Formula & Symmetry & lab value & Method & Magnetic moment [μ_B/atom] \\
\hline
Cu5V2O10 & P21/c, #14 & - & r2SCAN+U & 0.0 \\
LaCo4Ga & P-6m2, #187 & - & DFT-r2SCAN & 0.9 \\
ordered Zr0.75Ti0.25Au & P4mm, #99 & - & DFT-r2SCAN & 0.0 \\
La3MoO7 & P212121, #19 & - & r2SCAN+U & 0.0 \\
MnCo3 & Fm-3m, #225 & Co0.75Mn0.25 (alloy, Fm-3m): saturation moment per atom = 0.5 μB (magnetisation) & DFT-r2SCAN & 2.3 \\
BaNb2F11 & Ibam, #72 & - & DFT-r2SCAN & 0.1 \\
Sc12Co6Cu & Im-3, #204 & - & DFT-r2SCAN & 0.1 \\
Ti6TaIn3 & P21/m, #11 & - & DFT-r2SCAN & 0.2 \\
Zr11Ni4Au9 & Cmmm, #65 & - & DFT-r2SCAN & 0.0 \\
CsGdNiS3 & P21/m, #11 & - & r2SCAN+rVV10 & 0.0 \\
Tl3Pu3HfS8 & R-3m, #166 & - & r2SCAN+rVV10 & 0.0 \\
V3Rh5Pd & P63/mcm, #193 & - & DFT-r2SCAN & 0.2 \\
chromium phosphide (CrP) & P-6m2, #187 & - & DFT-r2SCAN & 0.0 \\
Ra2La4CuPtO10 & Cmmm, #65 & - & DFT-r2SCAN & 0.1 \\
PbFePa2O8 & I-4, #82 & - & DFT-r2SCAN & 0.4 \\
Rb2N2F & C2/m, #12 & - & DFT-r2SCAN & 0.0 \\
Fr3Co2Br8 & R-3m & - & r2SCAN+U+rVV10 & 0.4 \\
SrPt3Rh4O12 & Im-3 & - & DFT-r2SCAN & 0.1 \\
LaCrTaO6 & P-31c & - & r2SCAN+U & 0.2 \\
LaCuTa2O7Br & P4/mmm, #123 & - & DFT-r2SCAN & 0.0 \\
MnSnO4 & I-4m2, #119 & - & r2SCAN+U & 0.5 \\
LaTaVGe2 & I-4m2, #119 & - & DFT-r2SCAN & 0.0 \\
Fr2PuO2Cl4 & C2/m, #12 & - & r2SCAN+rVV10 & 0.2 \\
ordered Hf0.5Zr0.5Co & P4/mmm, #123 & - & DFT-r2SCAN & 0.5 \\
La2Mn2Zn15 & R-3m, #166 & - & DFT-r2SCAN & 0.0 \\
Sc3MgC & Pmmm, #47 & - & DFT-r2SCAN & 0.0 \\
Pb2MnAlS5 & Cmc21, #36 & - & DFT-r2SCAN & 0.0 \\
Rb2CdPaSe4 & P2/m, #10 & - & r2SCAN+rVV10 & 0.0 \\
CuNi2Ti3(PO4)6 & P1, #1 & - & r2SCAN+U & 0.1 \\
Ca2LaNi2Pt7 & R-3m, #166 & - & DFT-r2SCAN & 0.0 \\
LaPuZn2As2O2 & P4mm & - & DFT-r2SCAN & 0.6 \\
iron(III) metaphosphate (FeP3O9) & P212121, #19 & - & r2SCAN+U & 0.0 \\